Simulation summary

We ran r²SCAN+U on AgCu$_{3}$O$_{4}$ (No. 84) and found that its theoretical lowest direct bandgap is 0.38 eV.
We ran HSE06 on V$_{4}$Mo$_{2}$O$_{13}$ (No. 1) and found that its theoretical lowest direct bandgap is 1.37 eV.
When manganese(III) sulphate (No. 15) is calculated with HSE06, the theoretical lowest direct bandgap is 2.84 eV.
We ran HSE06 on BaLa2WO7 (P21/c) and found that its theoretical lowest direct bandgap is 4.46 eV, its theoretical band gap including spin-orbit coupling is 4.40 eV and its theoretical lowest direct bandgap including spin-orbit interaction is 4.41 eV.
When BaPdThSe3 (Cmcm) is calculated with HSE06, the theoretical lowest direct bandgap is 1.43 eV, the theoretical band gap including spin-orbit coupling is 1.36 eV and the theoretical lowest direct bandgap including spin-orbit interaction is 1.43 eV.
We ran HSE06 on Sr$_{2}$EuBiO$_{6}$ (No. 148) and found that its theoretical lowest direct bandgap is 3.44 eV.
We ran HSE06 on C$_{15}$H$_{14}$ClN$_{5}$O$_{4}$ (No. 15) and found that its theoretical lowest direct bandgap is 3.44 eV and its theoretical band gap including spin-orbit coupling is 3.44 eV.
When MgZnO2 (R-3m) is calculated with HSE06, the theoretical lowest direct bandgap is 3.97 eV and the theoretical band gap including spin-orbit coupling is 3.47 eV. As measured, MgZnO2 (alloy, P63mc) has a band gap of 4.5 eV (film).
We ran HSE06 on RbNa2InBr6 (R3) and found that its theoretical lowest direct bandgap is 4.01 eV, its theoretical band gap including spin-orbit coupling is 3.80 eV and its theoretical lowest direct bandgap including spin-orbit interaction is 3.84 eV.
When K$_{3}$Mo$_{2}$O$_{7}$Br (No. 194) is calculated with HSE06, the theoretical lowest direct bandgap is 4.33 eV and the theoretical band gap including spin-orbit coupling is 4.24 eV.
We ran HSE06 on C8H4N2O2 (P21/c) and found that its theoretical lowest direct bandgap is 4.00 eV and its theoretical band gap including spin-orbit coupling is 3.96 eV.
We ran HSE06 on CsPOS$_{2}$ (No. 71) and found that its theoretical lowest direct bandgap is 4.12 eV and its theoretical band gap including spin-orbit coupling is 4.12 eV.
When C$_{22}$H$_{28}$F$_{2}$O$_{9}$ (No. 5) is calculated with HSE06, the theoretical lowest direct bandgap is 5.00 eV and the theoretical band gap including spin-orbit coupling is 5.00 eV.
When CaZrTeO6 (P-31c) is calculated with HSE06, the theoretical lowest direct bandgap is 5.02 eV, the theoretical band gap including spin-orbit coupling is 4.98 eV and the theoretical lowest direct bandgap including spin-orbit interaction is 5.01 eV.
We ran r²SCAN+U on Cu$_{11}$Mg$_{4}$O$_{15}$ (No. 25) and found that its theoretical lowest direct bandgap is 1.31 eV.
When CsNa$_{2}$NpO$_{5}$ (No. 71) is calculated with HSE06, the theoretical lowest direct bandgap is 3.02 eV, the theoretical band gap including spin-orbit coupling is 2.49 eV and the theoretical lowest direct bandgap including spin-orbit interaction is 2.65 eV.